Simulation summary

β-GaS (P63/mmc) by rev-vdW-DF2 => volume 21.7 Å³ per atom [experiment: volume = 21.57 Å³/atom (diffraction)]
Ta2Mo8AlNi (P-1) by HSE06 => volume 15.4 Å³ per atom
Au7AgCuSn3 (Imm2), +1.2% uniaxial strain along [010] by r2SCAN => volume 18.5 Å³ per atom
cubic CaSiO3 perovskite (Pm-3m), -4.5% uniaxial strain along [001] by PBEsol+D3 => volume 8.9 Å³ per atom [experiment: unstrained CaSiO3 (P-1): volume = 12.18 Å³/atom (diffraction)]
orthorhombic C8O4Se2 (Pnnm) by HSE06+D3 (remark: doubtful: it relaxed to a cell whose proportions differ from the given one's by over 8%) => volume 15.9 Å³ per atom [experiment: volume = 15.39 Å³/atom (diffraction)]
WTa5Al2 (P-4m2) by r2SCAN => volume 17.0 Å³ per atom
monoclinic Sr2RuCuZn6 (C2/m) by BEEF-vdW => volume 22.1 Å³ per atom
triclinic C22H15I2O6P (P1) by r2SCAN+D3(BJ) => volume 11.8 Å³ per atom
triclinic C10H10Au2Cl2N2Se2 (P-1) by HSE06+D3 => volume 14.1 Å³ per atom
tetragonal Ta2Nb5 (I4/mmm) by PBEsol => volume 17.5 Å³ per atom
rhombohedral AgCuBr6 (R-3) by r2SCAN => volume 27.0 Å³ per atom
tetragonal V8Zn (I4/mmm), [100] axis strained uniaxially by +1% by PET-OMat-S (machine-learned potential) => volume 13.6 Å³ per atom
orthorhombic Cr2O3 (chromium sesquioxide) (Immm), FM configuration by PBEsol => volume 10.2 Å³ per atom [experiment: Cr2O3 (R-3c): volume = 9.64 Å³/atom (diffraction)]
Rh2O3(II)-type Fe2O3 (Pbcn) by PBEsol (remark: doubtful) => volume 8.2 Å³ per atom [experiment: Fe2O3 (R-3c): volume = 10.06 Å³/atom (diffraction)]
hexagonal palladium monotelluride by r2SCAN => volume 21.8 Å³ per atom [experiment: volume = 21.17 Å³/atom (diffraction)]
tetragonal Cu4Se (P-421c) by SevenNet-0 (machine-learned potential) => volume 14.3 Å³ per atom
tetragonal CaPdBN (P4/nmm), +2% isotropic strain within the (110) plane by PBEsol => volume 13.6 Å³ per atom
HfSnS2Te2 (P-3m1) by vdW-DF2 => volume 29.9 Å³ per atom
hexagonal Mg3Ni2PdGa3 (P-6), [11-20] axis strained uniaxially by +1% by PET-OMat-S (machine-learned potential) => volume 15.6 Å³ per atom
1T'-tantalum(IV) telluride, at a pressure of 4.5 GPa by r2SCAN+D3(BJ) => volume 24.3 Å³ per atom [experiment: TaTe2 (C2/m) at ambient pressure: volume = 26.32 Å³/atom (diffraction)]
Pd2NiSn (P4/mmm) by SevenNet-l3i5 (machine-learned potential) => volume 15.5 Å³ per atom
monoclinic B4N2PSb (Cm) by r2SCAN+rVV10 => volume 11.4 Å³ per atom
tetragonal CsRb2RhO4 (I-4m2), [001] axis strained uniaxially by -3% by CHGNet 0.3.0 (machine-learned potential) => volume 22.6 Å³ per atom
cubic Pb2AlTaO6 (Fm-3m) by WC => volume 12.0 Å³ per atom
orthorhombic germanium(II) sulfide (Pnma) by LDA (remark: doubtful: it relaxed to a cell whose proportions differ from the given one's by over 8%) => volume 19.0 Å³ per atom [experiment: volume = 20.48 Å³/atom (diffraction)]
tetragonal Ta4RhFe3 (P4/mmm) by r2SCAN+rVV10 => volume 14.7 Å³ per atom
Li2SnS2Se (Cmc21) by r2SCAN => volume 23.3 Å³ per atom
orthorhombic InGa3PNBi2 (Pmm2) by r2SCAN => volume 23.9 Å³ per atom
orthorhombic PdIn3 (Pmmn) by r2SCAN => volume 22.3 Å³ per atom
Nb4Co3 (P6/mmm) by PET-OMat-S (machine-learned potential) => volume 14.8 Å³ per atom
monoclinic NiAgCu6 (P2/m), at a pressure of 2.5 GPa by r2SCAN+rVV10 => volume 11.7 Å³ per atom
cubic double perovskite strontium aluminum niobate, [111] axis strained uniaxially by +3.6% by r2SCAN => volume 12.1 Å³ per atom